Calculations on Sc2LuLaO6 [#164] with MACE-MPA-0 (machine-learned potential) yield an average volume per atom of 14.2 Å³/atom.
With PBE+D3, we obtain for SiO2 [#46] (ε_biax = +1.5% in the (001) plane) an average volume per atom of 18.6 Å³/atom. Experiment gives unstrained SiO2 (P3121) a volume of 12.58 Å³/atom (diffraction).
Calculations on ordered Zr0.5Ti0.5O2 [#65] (ε_[001] = +0.75%, uniaxial) with DFT-LDA yield an average volume per atom of 11.3 Å³/atom.
With PET-OMAD-S (machine-learned potential), we obtain for Sn2V [#70] an average volume per atom of 19.6 Å³/atom. Experiment gives it a volume of 20.24 Å³/atom (diffraction).
Calculations on ordered Ge0.5Si0.5O2 [#65] (6 GPa) with rigid-ion Morse (force field) yield an average volume per atom of 8.7 Å³/atom.
Calculations on ZrSnS4 [P-3m1] with r2SCAN+D3(BJ) yield an average volume per atom of 22.8 Å³/atom.
With PET-OMat-S (machine-learned potential), we obtain for PdPt2Co3O6 [C2/m] (at 8 GPa) an average volume per atom of 10.1 Å³/atom.
With SevenNet-l3i5 (machine-learned potential), we obtain for ordered RuGe0.25Si0.75 [#4] (10 GPa) an average volume per atom of 13.0 Å³/atom.
With GFN1-xTB (tight binding), we obtain for W3NbS7Se [#156] an average volume per atom of 17.1 Å³/atom.
With PET-OMat-S+D3(BJ) (machine-learned potential), we obtain for ZnPbTe2 [#187] (2 GPa) an average volume per atom of 33.0 Å³/atom.
Calculations on ordered Hf0.5Zr0.5O2 [#59] (ε_biax = -2% in the (001) plane) with GGA-PBEsol yield an average volume per atom of 10.6 Å³/atom.
Calculations on TaWS4 [#164] with DFT-LDA yield an average volume per atom of 17.5 Å³/atom.
Calculations on WZrC [#156] with SevenNet-0 (machine-learned potential) yield an average volume per atom of 14.6 Å³/atom.
With DFT-LDA, we obtain for HfPbO3 [#99] an average volume per atom of 13.7 Å³/atom. As measured, HfPbO3 (Pbam) has a volume of 14.12 Å³/atom (diffraction).
With MACE-MPA-0 (machine-learned potential), we obtain for CoFePt6 [I4/mmm] an average volume per atom of 14.8 Å³/atom.
With r2SCAN+rVV10, we obtain for NaNbO3 [R3m] (+2.4% biaxial strain in the (0001) plane) an average volume per atom of 12.7 Å³/atom. In experiments on unstrained NaNbO3 (Pbcm), the volume is 11.88 Å³/atom (diffraction).
With EAM (force field), we obtain for Cu2AuAl [Fm-3m] (at 7.5 GPa) an average volume per atom of 13.2 Å³/atom.
With SevenNet-0 (machine-learned potential), we obtain for Mo2WSi6 [#21] (ε_biax = -1.5% in the (010) plane) an average volume per atom of 13.5 Å³/atom.
With WC, we obtain for PdPtMg2 [#225] an average volume per atom of 15.5 Å³/atom.
Calculations on In2GaP2As [#156] with MACE-MPA-0 (machine-learned potential) yield an average volume per atom of 25.7 Å³/atom.
Calculations on ordered Hf0.5Zr0.5Ge [#59] with WC yield an average volume per atom of 18.7 Å³/atom.
With r²SCAN, we obtain for In5N2As3 [#160] (ε_[0001] = +1.6%, uniaxial) an average volume per atom of 23.1 Å³/atom.
With EAM (force field), we obtain for Al6Ti2Ta [#21] (5 GPa) an average volume per atom of 16.7 Å³/atom.
Calculations on wurtzite-derived ZnSiN2 (ε_biax = +1.6% in the (010) plane) with GGA-PBEsol yield an average volume per atom of 10.5 Å³/atom.